Computed values

Q: What does LDA give for Sc3Zn2In (space group P4/mmm, tetragonal) (remark: doubtful: it includes the strain energy of another functional's geometry)?
A: The formation energy from the elements is -0.4 eV per atom.

Task: estimate the LDA result for AgTl3P2Se2 (space group P-4m2, tetragonal).
Answer: formation energy from the elements 0.0 eV per atom

Q: What does PET-OMat-S (machine-learned potential) give for Sr2CuIn3 (space group Cm, monoclinic)?
A: The formation energy from the elements is -0.4 eV per atom.

Task: estimate the MACE-MPA-0+D3(BJ) (machine-learned potential) result for AcAgOTe (space group P4/nmm).
Answer: formation energy from the elements -2.0 eV per atom

Q: What does OFR2 give for ZrZnSn2 (space group P4/mmm, tetragonal)?
A: The formation energy from the elements is -0.2 eV per atom.

Q: What does r2SCAN give for CaMgAu2Ga (space group I-4m2, tetragonal)?
A: The formation energy from the elements is -0.6 eV per atom.

Task: estimate the WC result for Cs2TeSOF4 (space group Cm, monoclinic) (remark: doubtful: it includes the strain energy of another functional's geometry).
Answer: formation energy from the elements -1.9 eV per atom

Q: What does PBEsol give for Na2HfI6 (space group R-3) (remark: doubtful: it includes the strain energy of another functional's geometry)?
A: The formation energy from the elements is -1.3 eV per atom.

Task: estimate the optB88-vdW result for Ti4SbN2S (space group P-6m2, hexagonal).
Answer: formation energy from the elements -1.5 eV per atom

Q: What does LDA give for Nb5VN3 (space group Cm, monoclinic) (remark: doubtful: it includes the strain energy of another functional's geometry)?
A: The formation energy from the elements is -1.2 eV per atom.

Task: estimate the SevenNet-l3i5+D3(BJ) (machine-learned potential) result for LuScSe2BrCl (space group Pmm2, orthorhombic).
Answer: formation energy from the elements -1.9 eV per atom

Task: estimate the r2SCAN result for silver indium ditelluride (AgInTe2) (space group I-42d, tetragonal).
Answer: formation energy from the elements -0.4 eV per atom
Experimentally, it has a formation enthalpy of -0.298 eV per atom (at 298 K, by electromotive force measurements).

Q: What does r2SCAN give for TiSi3C4 (space group Pmm2, orthorhombic)?
A: The formation energy from the elements is -0.3 eV per atom.

Q: What does PBEsol give for CuAgGa4As2Te4 (space group C222, orthorhombic)?
A: The formation energy from the elements is -0.2 eV per atom.

Task: estimate the r2SCAN+rVV10 result for NaYIn2Br6 (space group R3, rhombohedral).
Answer: formation energy from the elements -1.7 eV per atom

Q: What does PBEsol+D3(BJ) give for yttrium selenide fluoride (YSeF) (space group P6_3mc, hexagonal)?
A: The formation energy from the elements is -2.8 eV per atom.

Task: estimate the rVV10 result for Ba3GeO5 (space group P-43m, cubic).
Answer: formation energy from the elements -2.6 eV per atom

Task: estimate the LDA result for ScZn3AlO6 (space group R3m, rhombohedral).
Answer: formation energy from the elements -2.6 eV per atom

Task: estimate the PBEsol result for PtSn3S7Se (space group R3m).
Answer: formation energy from the elements -0.4 eV per atom

Task: estimate the RPA@PBEsol result for MnS2 (space group P-3m1) (remark: doubtful: it includes the strain energy of another functional's geometry).
Answer: formation energy from the elements -0.7 eV per atom
In the lab, MnS2 (Pa-3) shows a formation enthalpy of -224 kJ/mol (298 K).

Q: What does PBEsol give for LiBaBi (space group P4/nmm, tetragonal)?
A: The formation energy from the elements is -0.9 eV per atom.

Task: estimate the HSE06 result for V4Mo2N3 (space group C2).
Answer: formation energy from the elements -0.8 eV per atom

Q: What does PET-OMAD-S (machine-learned potential) give for CdZnHg2Se3Te (space group Cm, monoclinic)?
A: The formation energy from the elements is -0.3 eV per atom.

Q: What does r2SCAN give for Cd6STe5 (space group P-3m1)?
A: The formation energy from the elements is -0.4 eV per atom.